First-principles data

crystal	space group	system	measured	method	remark	result
SnSi3	R3m	-	-	PET-OMAD-S (machine-learned potential)	without LO-TO splitting	highest-frequency Γ mode without LO–TO splitting 453 1/cm
CdBrI	-	ultrathin sheet, strained +1.6% along both in-plane axes	-	WC	doubtful	electron affinity 3.80 eV
hexagonal Lu2CoIn3	P63/mmc	uniaxially strained by +2.4% along [0001]	-	MACE-MPA-0 (machine-learned potential)	-	volume per atom 21.8 Å³ per atom
monoclinic LaP5	P21/m	(001) biaxial strain, ε = +1.5%	-	r2SCAN	doubtful: the gap is so narrow that the bands may be crossed or inverted	computed lowest direct bandgap 0.778 eV
orthorhombic TiHf2NbO8	Cmm2	-	-	r2SCAN	-	magnetization M 0.08 μB/atom
β-Mg3As2	P-3m1	-	Mg3As2 (cubic, Ia-3): formation enthalpy -0.873 eV/atom	SevenNet-l3i5 (machine-learned potential)	-	formation energy -0.61 eV atom⁻¹
monoclinic Ni3Zn3Ge2	Pm	-	-	PET-OMat-S (machine-learned potential)	-	volume per atom 13.0 Å³ per atom
trigonal ordered CdS0.75Te0.25	P3m1	(0001) biaxial strain, ε = -3.6%	-	PET-MAD-S 1.6 (machine-learned potential)	without LO-TO splitting	highest-frequency Γ mode without LO–TO splitting 307 1/cm
Na6SiWO8	P2	+1% biaxial strain in the (100) plane	-	LDA	-	effective mass of electrons 3.48 m₀
hexagonal ordered GaSe0.5S0.5	P-6m2	uniaxially strained by -2.4% along [1-100]	-	HSE06@PBE	-	computed band gap 1.83 eV
orthorhombic Sr3Ni2O5	Immm	(100) biaxial strain, ε = -1.2%	-	PBE	-	magnetization M 0.05 μB/atom
PbH2	P41212	-	-	PBEsol	-	volume per atom 15.9 Å³ per atom
tetragonal Mo2N	I41/amd	-	volume 11.76 Å³/atom (diffraction)	PBE	-	volume per atom 12.1 Å³ per atom
rock-salt BaS	Fm-3m	-	band gap 3.8 eV (rock salt)	GW (G₀W₀@PBE)	-	computed band gap 3.56 eV
cubic BAs	F-43m	-	volume 13.63 Å³/atom (diffraction)	PET-OMAD-S (machine-learned potential)	-	volume per atom 13.6 Å³ per atom
orthorhombic Zr2CSi	Pmm2	-	-	PET-MAD-S 1.6 (machine-learned potential)	-	volume per atom 16.9 Å³ per atom